First-principles data

Ta4Al3Ru in Im-3m | PET-OMat-S (machine-learned potential) (remark: doubtful: the cell is unstable against strain in DFT) | elastic stiffness c11 54.12 GPa | elastic stiffness c12 230.4 GPa | elastic stiffness c44 24.92 GPa
In2AlGaO6 in Cm, +1.6% biaxial strain in the (001) plane, other dimensions held | DFT (LDA) | calculated band-gap energy 1.63 eV
Cd3SeTe2 in #44, (010) biaxial strain, ε∥ = +1.5%, ε⊥ = 0 | DFT (LDA) | calculated band-gap energy 0.20 eV
CeCu2Ge2 in #139, biaxially strained by +0.75% in the (001) plane | DFT-PBE | calculated band-gap energy 0.00 eV [experiment: unstrained CeCu2Ge2 (I4/mmm): band gap = 0 eV (a metal, no gap)]
WTiSSe3 in P3m1 | WC | near-Fermi-level density of states (DOS, window half-width ≈ 0.2 eV) 0.249 states/eV per atom
HfZrO4 in #65, uniaxial [100] strain of +3% | GW (G0W0@LDA) | calculated band-gap energy 5.32 eV
Ru, biaxially strained by -3.6% in the (11-20) plane | EAM (force field) | lowest optical-branch frequency at the BZ center (negative for an imaginary mode) 91.80 cm-1
BaSrHf2O6 in #44 | MACE-MPA-0 (machine-learned potential) (remark: without LO-TO splitting) | highest optical phonon frequency at Γ 768 cm-1
W6Mo in Fmmm, +1% biaxial strain in the (010) plane | DFT-r2SCAN | calculated band-gap energy 0.00 eV
Co3Au in #221 | DFT-r2SCAN | net magnetization 1.45 μ_B/atom
cotunnite-type CaF2 | DFT-PBE | cell length a 6.007 Å | lattice parameter b 3.648 Å | lattice constant c 7.081 Å | crystal density 3.342 g/cm³ | mean nearest-neighbour (NN) spacing 2.334 Å [experiment: a = 6.018, b = 3.614, c = 7.023 Å (single crystal, single-crystal X-ray diffraction, on the paper's own axes); CaF2 (CaF2 type, Fm-3m): density = 3.18 g/cm³]
In4AlP5 in #160, biaxially strained by +2.4% in the (10-10) plane | GFN1-xTB (tight binding) | volume 26.1 A^3/atom
MgO in #223 | DFT-PBE | energy relative to the rock-salt phase 135.2 meV per atom
Mn6ZnGeC2 in #123 | DFT-PBE | net magnetization 0.76 μ_B/atom
SnF2 in #92, uniaxial [100] strain of -1.6% | DFT-PBE | lattice constant c 8.595 Å | crystal density 4.357 g/cm³ | mean nearest-neighbour (NN) spacing 2.120 Å | smallest first-neighbour distance of tin 2.120 Å | distance from tin to the furthest atom in its first coordination sphere 2.368 Å | average transverse strain 0.596 % [experiment: unstrained SnF2 (monoclinic, C2/c): density = 4.78 g/cm³ (292 K)]
HfO2 in Pca21, +4.5% shear strain between [100] and [010] | LAK | calculated band-gap energy 5.06 eV [experiment: unstrained HfO2 (phase not stated): band gap = 5.8 eV (approximate)]